crystal  symmetry  theory  atomic volume [Å³ per atom]  measured
PrNi5B2  Immm  r²SCAN  11.5  -
Ba₃Mo₂O₉  R3̄c  r²SCAN  14.7  -
TaRu3  P-6m2  r²SCAN  14.6  -
Sr₃Cu₄Ge₄  Immm  r²SCAN  20.9  -
ZnGeTeO6  P42nm  r²SCAN  10.4  -
Gd5N  C2/m  r²SCAN+rVV10  28.1  -
sulvanite-type copper vanadium selenide  -  r²SCAN  21.7  -
Ca₁₆GaGe₁₅O₄₈  P1̄  r²SCANh  10.3  -
Gd₁₁InAl₂₀O₄₈  F222  r²SCAN  11.0  -
ordered SiSe₀.₂₅S₀.₇₅  P1̄  r²SCAN+D4  20.1  -
ordered CuAlSe₀.₅S₁.₅  C2  r²SCAN  19.1  -
Mn₄AlGeC₂  P6̄m2  r²SCAN+rVV10  11.1  -
SrPdIn₆  P4/mmm  r²SCAN  26.0  -
La₃SbO₃  C2/m  r²SCAN  22.2  volume = 22.02 Å³/atom (293 K, diffraction)
Y8TcSi7O28  Cm  r²SCAN0  13.1  -
SrRh₃Si₂  Imma  r²SCAN  16.5  -